Computed values

La$_{3}$P$_{4}$Pd$_{4}$ (space group Immm, orthorhombic)
functional: r²SCAN
shear modulus: 57.8 GPa
Young's modulus: 149 GPa
Poisson ratio: 0.29
density: 7.45 g/cm³
hydrostatic bulk modulus: 115 GPa
universal anisotropy index: 0.11

B$_{4}$CoMn$_{3}$ (space group Pm, monoclinic)
functional: r²SCAN
shear modulus: 176 GPa
Young's modulus: 430 GPa
Poisson ratio: 0.22
density: 6.79 g/cm³
hydrostatic bulk modulus: 257 GPa
universal anisotropy index: 0.27

F$_{5}$Mn (space group P2$_{1}$, monoclinic)
functional: r2SCAN+U+rVV10
shear modulus: 11.4 GPa
Young's modulus: 27.4 GPa
Poisson ratio: 0.20
density: 3.39 g/cm³
hydrostatic bulk modulus: 14.9 GPa
universal anisotropy index: 0.74

Cr2GeVS6 (space group R3)
functional: r²SCAN
shear modulus: 56.1 GPa
Young's modulus: 141 GPa
Poisson ratio: 0.25
density: 3.99 g/cm³
hydrostatic bulk modulus: 95.2 GPa
universal anisotropy index: 0.28

FeInO$_{6}$Te (space group P4$_{2}$nm, tetragonal)
functional: r2SCAN+U
shear modulus: 88.2 GPa
Young's modulus: 230 GPa
Poisson ratio: 0.30
density: 6.28 g/cm³
hydrostatic bulk modulus: 190 GPa
universal anisotropy index: 1.2

Sb (space group Im-3m)
functional: r2SCAN+rVV10
shear modulus: 21.6 GPa
Young's modulus: 58.4 GPa
Poisson ratio: 0.36
density: 7.63 g/cm³
hydrostatic bulk modulus: 67.2 GPa
universal anisotropy index: 0.02
expt.: Sb (R-3m): Young's modulus 75.8 GPa, bulk modulus 39.8 GPa; Sb (grey, R-3m): density 6.69 g/cm³; Sb (rhombohedral, R-3m): Poisson's ratio 0.33 (polycrystal, derived from measured elastic moduli); Sb (trigonal, R-3m): shear modulus 20 GPa

O$_{4}$PbPd$_{2}$ (space group I4$_{1}$/a, tetragonal)
functional: r²SCAN
shear modulus: 52.5 GPa
Young's modulus: 138 GPa
Poisson ratio: 0.32
density: 9.40 g/cm³
hydrostatic bulk modulus: 127 GPa
universal anisotropy index: 0.85

O$_{2}$SSc$_{2}$ (space group P-3m1, trigonal)
functional: r²SCAN
shear modulus: 80.4 GPa
Young's modulus: 204 GPa
Poisson ratio: 0.27
density: 3.78 g/cm³
hydrostatic bulk modulus: 149 GPa
universal anisotropy index: 0.32

Mn$_{3}$Ni$_{4}$Zr$_{2}$ (space group C2/m, monoclinic)
functional: r²SCAN
shear modulus: 55.7 GPa
Young's modulus: 147 GPa
Poisson ratio: 0.32
density: 7.73 g/cm³
hydrostatic bulk modulus: 135 GPa
universal anisotropy index: 1.6

AlB$_{8}$Hf$_{3}$ (space group P6/mmm, hexagonal)
functional: r²SCAN
shear modulus: 167 GPa
Young's modulus: 405 GPa
Poisson ratio: 0.21
density: 9.39 g/cm³
hydrostatic bulk modulus: 232 GPa
universal anisotropy index: 1.4

Ca5InSi2 (space group I4/mcm)
functional: r²SCAN
shear modulus: 26.2 GPa
Young's modulus: 64.0 GPa
Poisson ratio: 0.22
density: 2.66 g/cm³
hydrostatic bulk modulus: 37.7 GPa
universal anisotropy index: 0.33

CdHg$_{2}$Te$_{3}$ (space group Cc, monoclinic)
functional: r2SCAN+rVV10
shear modulus: 13.3 GPa
Young's modulus: 36.1 GPa
Poisson ratio: 0.36
density: 7.15 g/cm³
hydrostatic bulk modulus: 42.9 GPa
universal anisotropy index: 1.2

CFe$_{2}$ (space group Pnnm, orthorhombic)
functional: r²SCAN
shear modulus: 107 GPa
Young's modulus: 279 GPa
Poisson ratio: 0.30
density: 7.24 g/cm³
hydrostatic bulk modulus: 238 GPa
universal anisotropy index: 0.17
expt.: CFe2 (phase not stated): density 7.16 g/cm³ (X-ray density)

As$_{4}$BeMgSn$_{2}$ (space group I-4, tetragonal)
functional: r2SCAN+rVV10
shear modulus: 33.0 GPa
Young's modulus: 84.0 GPa
Poisson ratio: 0.27
density: 4.82 g/cm³
hydrostatic bulk modulus: 61.9 GPa
universal anisotropy index: 0.58

zinc-blende AsGa
functional: r²SCAN
shear modulus: 47.7 GPa
Young's modulus: 117 GPa
Poisson ratio: 0.23
density: 5.28 g/cm³
hydrostatic bulk modulus: 72.4 GPa
universal anisotropy index: 0.43
expt.: shear modulus 46.6 GPa, Young's modulus 120 GPa (zincblende), Poisson's ratio 0.244 (isotropic average of measured elastic constants), density 5.32 g/cm³ (cubic, 298 K), bulk modulus 75.2 GPa (300 K)

MnNaO$_{4}$V (space group Pnma, orthorhombic)
functional: r2SCAN+U
shear modulus: 36.5 GPa
Young's modulus: 95.9 GPa
Poisson ratio: 0.31
density: 3.70 g/cm³
hydrostatic bulk modulus: 85.5 GPa
universal anisotropy index: 0.54

MoSn$_{4}$Ti (space group I4/mcm, tetragonal)
functional: r²SCAN
shear modulus: 64.4 GPa
Young's modulus: 160 GPa
Poisson ratio: 0.25
density: 7.90 g/cm³
hydrostatic bulk modulus: 105 GPa
universal anisotropy index: 0.09

ScP3O9 (space group Cc)
functional: r²SCAN
shear modulus: 41.6 GPa
Young's modulus: 97.3 GPa
Poisson ratio: 0.17
density: 2.72 g/cm³
hydrostatic bulk modulus: 48.5 GPa
universal anisotropy index: 0.40
expt.: ScP3O9 (I-43d): density 2.48 g/cm³

Ba2PdGe (space group R3m)
functional: r2SCAN+rVV10
shear modulus: 6.0 GPa
Young's modulus: 16.1 GPa
Poisson ratio: 0.35
density: 4.90 g/cm³
hydrostatic bulk modulus: 15.7 GPa
universal anisotropy index: 9.5

LaMg$_{4}$Sr (space group F-43m, cubic)
functional: r²SCAN
shear modulus: 20.8 GPa
Young's modulus: 51.4 GPa
Poisson ratio: 0.24
density: 3.01 g/cm³
hydrostatic bulk modulus: 32.4 GPa
universal anisotropy index: 0.21

Ba6Cu3N5 (space group P42mc)
functional: r²SCAN
shear modulus: 19.2 GPa
Young's modulus: 51.5 GPa
Poisson ratio: 0.34
density: 5.71 g/cm³
hydrostatic bulk modulus: 54.2 GPa
universal anisotropy index: 0.32

Al$_{3}$Cu$_{12}$Zn (space group P4/mmm, tetragonal)
functional: r²SCAN
shear modulus: 46.3 GPa
Young's modulus: 126 GPa
Poisson ratio: 0.36
density: 7.84 g/cm³
hydrostatic bulk modulus: 150 GPa
universal anisotropy index: 5.8

CrMn$_{2}$O$_{5}$ (space group P2/c, monoclinic)
functional: r2SCAN+U
shear modulus: 97.9 GPa
Young's modulus: 252 GPa
Poisson ratio: 0.29
density: 5.02 g/cm³
hydrostatic bulk modulus: 196 GPa
universal anisotropy index: 0.24

O$_{7}$ReTb$_{3}$ (space group Amm2, orthorhombic)
functional: r²SCAN
shear modulus: 74.6 GPa
Young's modulus: 191 GPa
Poisson ratio: 0.28
density: 8.94 g/cm³
hydrostatic bulk modulus: 135 GPa
universal anisotropy index: 0.49

Cr$_{3}$Fe (space group Pm-3n, cubic)
functional: r²SCAN
shear modulus: 108 GPa
Young's modulus: 239 GPa
Poisson ratio: 0.11
density: 7.29 g/cm³
hydrostatic bulk modulus: 102 GPa
universal anisotropy index: 0.26

As$_{3}$Ba$_{3}$In (space group Pnma, orthorhombic)
functional: r2SCAN+rVV10
shear modulus: 20.0 GPa
Young's modulus: 50.3 GPa
Poisson ratio: 0.26
density: 5.36 g/cm³
hydrostatic bulk modulus: 34.1 GPa
universal anisotropy index: 0.17

Ca$_{3}$O$_{6}$U (space group R-3, rhombohedral)
functional: r²SCAN
shear modulus: 43.1 GPa
Young's modulus: 114 GPa
Poisson ratio: 0.32
density: 4.95 g/cm³
hydrostatic bulk modulus: 103 GPa
universal anisotropy index: 0.25

CaGaIrO$_{6}$ (space group P-31c, trigonal)
functional: r²SCAN
shear modulus: 44.3 GPa
Young's modulus: 117 GPa
Poisson ratio: 0.32
density: 5.86 g/cm³
hydrostatic bulk modulus: 97.9 GPa
universal anisotropy index: 1.3

PtYbZn (space group Pnma, orthorhombic)
functional: r²SCAN
shear modulus: 32.2 GPa
Young's modulus: 87.3 GPa
Poisson ratio: 0.36
density: 12.6 g/cm³
hydrostatic bulk modulus: 100 GPa
universal anisotropy index: 0.83

Ag$_{2}$Cl$_{6}$Re (space group R-3, rhombohedral)
functional: r2SCAN+rVV10
shear modulus: 8.4 GPa
Young's modulus: 22.9 GPa
Poisson ratio: 0.37
density: 5.04 g/cm³
hydrostatic bulk modulus: 28.1 GPa
universal anisotropy index: 0.48

NiAu$_{2}$(NH$_{3}$)$_{2}$(CN)$_{4}$ (space group C2/c, monoclinic)
functional: r2SCAN+rVV10
shear modulus: 12.6 GPa
Young's modulus: 32.7 GPa
Poisson ratio: 0.30
density: 3.89 g/cm³
hydrostatic bulk modulus: 16.5 GPa
universal anisotropy index: 7.5

Ag$_{3}$O$_{7}$P$_{2}$ (space group Imma, orthorhombic)
functional: r²SCAN
shear modulus: 19.5 GPa
Young's modulus: 53.5 GPa
Poisson ratio: 0.37
density: 4.85 g/cm³
hydrostatic bulk modulus: 60.4 GPa
universal anisotropy index: 1.4